## strontium lead telluride Sr₃PbTe₄ [Pmmm]
r2SCAN0 results
calculated bandgap energy: 3.2 eV

## intermetallic Mg₃Nd [Fm-3m]
PBEsol results
volume: 25 Å³/atom
experiment: volume = 25.23 Å³/atom (diffraction)

## orthorhombic LaGaO₃
r2SCAN results
highest Γ-point phonon frequency of the simulation cell: 707.7 cm^-1

## PbSnSSe [R3m], +1.6% uniaxial strain along [1-100], other dimensions held
HSE06 results
calculated bandgap energy: 0.4 eV